We ran BLYP on RbH2PO4 (space group I-42d) and found that its mean atomic volume is 14.2 Å^3/atom. Experiment gives RbH2PO4 (Fdd2) a volume of 13.04 Å³/atom (diffraction).

When inverse spinel cobalt ferrite (space group Imma) is calculated with PBE+D3 (remark: D3 may have made this false), the mean atomic volume is 10.2 Å^3/atom.

When VCl$_{3}$ (vanadium trichloride) (space group R$\bar{3}$) is calculated with PBE+D3, the mean atomic volume is 22.0 Å^3/atom. Experiment gives it a volume of 22.62 Å³/atom (diffraction).

We ran PET-OMat (a learned potential that was trained on PBE), at its own relaxed structure and not DFT's on L21 Ni$_{2}$ZrAl and found that its mean atomic volume is 14.3 Å^3/atom.

When Lu5Ge3 (space group P63/mcm) is calculated with PBE+D3, the mean atomic volume is 22.3 Å^3/atom.

We ran vdW-DF-cx on A15 Nb3Pb (space group Pm-3n) and found that its mean atomic volume is 18.8 Å^3/atom. Experimentally, it has a volume of 18.30 Å³/atom (diffraction).

When Pt$_{2}$B (space group P6$_{3}$/mmc) is calculated with optB86b-vdW, the mean atomic volume is 12.8 Å^3/atom.

When hafnium indium carbide MAX phase (space group P6$_{3}$/mmc) is calculated with vdW-DF3-opt2, the mean atomic volume is 17.4 Å^3/atom.

When chalcopyrite cadmium germanium diphosphide (space group I$\bar{4}$2d) is calculated with r2SCAN meta-GGA, the mean atomic volume is 22.4 Å^3/atom. Experimentally, it has a volume of 22.15 Å³/atom (diffraction).

When calcite (calcium carbonate) is calculated with rev-vdW-DF2, the mean atomic volume is 12.3 Å^3/atom. Experimentally, CaCO3 (R-3c) has a volume of 12.25 Å³/atom (297 K, diffraction).

When Nb3Br8 (space group R-3m) is calculated with vdW-DF-cx, the mean atomic volume is 25.2 Å^3/atom. As measured, it has a volume of 25.64 Å³/atom (diffraction).

We ran GGA-PBEsol on Zn$_{2}$SiO$_{4}$ (zinc orthosilicate) (space group R$\bar{3}$) and found that its mean atomic volume is 12.4 Å^3/atom. Experimentally, it has a volume of 12.42 Å³/atom (diffraction).

We ran PBE+D3 on malayaite (CaSnSiO$_{5}$) and found that its mean atomic volume is 12.4 Å^3/atom. Measurements on it find a volume of 12.17 Å³/atom (diffraction).

We ran rev-vdW-DF2 on CeCoIn$_{5}$ (space group P4/mmm) and found that its mean atomic volume is 22.9 Å^3/atom. In experiments on it, the volume is 22.80 Å³/atom (diffraction).

We ran B3LYP on TaCl3 (space group C2/m) (remark: it relaxed far from the starting structure) and found that its mean atomic volume is 40.7 Å^3/atom. Experimentally, TaCl3 (Fd-3m) has a volume of 41.17 Å³/atom (diffraction).

When Na$_{2}$Zn$_{3}$(SeO$_{3}$)$_{4}$ (space group C2/c) is calculated with r2SCAN meta-GGA, the mean atomic volume is 14.2 Å^3/atom. Experiment gives it a volume of 14.16 Å³/atom (293 K, diffraction).